{"compound": "HfZrTiTe6", "space_group": "#149", "method": "HSE06+D3(BJ)", "remark": "without LO-TO splitting", "ω_max(Γ) [cm^-1]": 260}
{"compound": "hexagonal boron nitride", "system": "+1% uniaxial strain along [11-20]", "measured": "unstrained BN (hexagonal, AA' stacking, P63/mmc): highest zone-centre phonon = 1366 cm⁻¹ (Raman spectroscopy)", "method": "rev-vdW-DF2", "remark": "without LO-TO splitting", "ω_max(Γ) [cm^-1]": 1326}
{"compound": "LaPtI", "space_group": "#164", "method": "rVV10", "remark": "without LO-TO splitting", "ω_max(Γ) [cm^-1]": 161}
{"compound": "La2TiNbGe2", "space_group": "#115", "method": "DFT-PBEsol", "remark": "without LO-TO splitting", "ω_max(Γ) [cm^-1]": 264}
{"compound": "Ga2SbS4", "space_group": "#87", "system": "+2.4% biaxial strain in the (001) plane", "method": "MACE-MPA-0 (machine-learned potential)", "remark": "without LO-TO splitting", "ω_max(Γ) [cm^-1]": 364}
{"compound": "ScHfPtPd", "space_group": "#216", "method": "SevenNet-l3i5 (machine-learned potential)", "remark": "without LO-TO splitting", "ω_max(Γ) [cm^-1]": 181}
{"compound": "La2PdCuGe2", "space_group": "P-6m2", "method": "SevenNet-0 (machine-learned potential)", "remark": "without LO-TO splitting", "ω_max(Γ) [cm^-1]": 188}
{"compound": "NaLiCdSiS2Se2", "space_group": "#1", "method": "DFT-PBEsol", "remark": "without LO-TO splitting", "ω_max(Γ) [cm^-1]": 515}
{"compound": "Zr3AgZn2", "space_group": "P4/mmm", "system": "+0.8% biaxial strain in the (001) plane", "method": "DFT-r2SCAN", "remark": "without LO-TO splitting", "ω_max(Γ) [cm^-1]": 182}
{"compound": "Ta2AlC MAX phase", "system": "+2.4% biaxial strain in the (10-10) plane, other dimensions held", "method": "DFT-PBEsol", "remark": "without LO-TO splitting", "ω_max(Γ) [cm^-1]": 667}
{"compound": "HfZr2", "space_group": "P6/mmm", "system": "-1% biaxial strain in the (0001) plane", "method": "rev-vdW-DF2", "remark": "without LO-TO splitting", "ω_max(Γ) [cm^-1]": 173}
{"compound": "ordered AlTlS0.5Se1.5", "space_group": "#156", "method": "DFT-PBEsol", "remark": "without LO-TO splitting", "ω_max(Γ) [cm^-1]": 383}
{"compound": "NaAlSnTeSe3", "space_group": "P1", "system": "at 6 GPa", "method": "DFT-r2SCAN", "remark": "without LO-TO splitting", "ω_max(Γ) [cm^-1]": 405}
{"compound": "MoWV4", "space_group": "F-43m", "method": "MACE-MPA-0 (machine-learned potential)", "remark": "without LO-TO splitting", "ω_max(Γ) [cm^-1]": 228}
{"compound": "1T-silicon ditelluride", "space_group": "#164", "system": "+2.4% biaxial strain in the (0001) plane", "method": "DFT (LDA)", "remark": "without LO-TO splitting", "ω_max(Γ) [cm^-1]": 324}
{"compound": "cesium strontium bromide", "space_group": "#62", "method": "PET-OMat-S (machine-learned potential)", "remark": "without LO-TO splitting", "ω_max(Γ) [cm^-1]": 171}
{"compound": "RbCaSbI6", "space_group": "#149", "system": "-0.75% biaxial strain in the (0001) plane", "method": "DFT-r2SCAN", "remark": "without LO-TO splitting", "ω_max(Γ) [cm^-1]": 188}
{"compound": "VCr2", "space_group": "#227", "method": "HSEsol", "remark": "without LO-TO splitting", "ω_max(Γ) [cm^-1]": 489}
{"compound": "CdHg2ZnTe4", "space_group": "P3m1", "method": "DFT-r2SCAN", "remark": "without LO-TO splitting", "ω_max(Γ) [cm^-1]": 176}
{"compound": "ZB indium phosphide", "measured": "highest zone-centre phonon = 302 cm⁻¹ (zinc blende, confocal micro-Raman)", "method": "DFT-HSE06", "remark": "without LO-TO splitting", "ω_max(Γ) [cm^-1]": 300}
{"compound": "carbon ditelluride", "space_group": "#205", "system": "at 6 GPa", "method": "PBEsol+D3(BJ)", "remark": "without LO-TO splitting", "ω_max(Γ) [cm^-1]": 968}
{"compound": "CdI2-type silicon disulfide", "system": "-0.5% uniaxial strain along [11-20]", "measured": "unstrained SiS2 (bulk chain structure of edge-sharing tetrahedra, Ibam): highest zone-centre phonon = 630 cm⁻¹ (Raman)", "method": "PBEsol+D3(BJ)", "remark": "without LO-TO splitting", "ω_max(Γ) [cm^-1]": 588}
{"compound": "Ga4Al3NSb6", "space_group": "R3m", "method": "DFT-PBEsol", "remark": "without LO-TO splitting", "ω_max(Γ) [cm^-1]": 579}
{"compound": "SnZrS3Se", "space_group": "#8", "method": "r2SCAN+D3(BJ)", "remark": "without LO-TO splitting", "ω_max(Γ) [cm^-1]": 327}
{"compound": "NbTiGe2", "space_group": "#10", "method": "DFT-PBEsol", "remark": "without LO-TO splitting", "ω_max(Γ) [cm^-1]": 297}
{"compound": "GeSn2S5Se", "space_group": "P3m1", "method": "r2SCAN+D3(BJ)", "remark": "without LO-TO splitting", "ω_max(Γ) [cm^-1]": 373}
{"compound": "chalcopyrite CuBSe2", "system": "-1.5% uniaxial strain along [001]", "method": "DFT-r2SCAN", "remark": "without LO-TO splitting", "ω_max(Γ) [cm^-1]": 586}
{"compound": "TiPtGa", "space_group": "#194", "method": "BEEF-vdW", "remark": "without LO-TO splitting", "ω_max(Γ) [cm^-1]": 277}
{"compound": "AgTeF6", "space_group": "#225", "method": "PET-MAD-S 1.6 (machine-learned potential)", "remark": "without LO-TO splitting", "ω_max(Γ) [cm^-1]": 453}
{"compound": "Sc2InN3", "space_group": "#12", "method": "DFT-PBEsol", "remark": "without LO-TO splitting", "ω_max(Γ) [cm^-1]": 604}
{"compound": "CsInRuH6", "space_group": "#149", "method": "r2SCAN+D3(BJ)-ATM", "remark": "without LO-TO splitting", "ω_max(Γ) [cm^-1]": 1948}
{"compound": "Sr2CuO3", "space_group": "Immm", "system": "+2% biaxial strain in the (010) plane", "method": "DFT-PBEsol", "remark": "without LO-TO splitting", "ω_max(Γ) [cm^-1]": 561}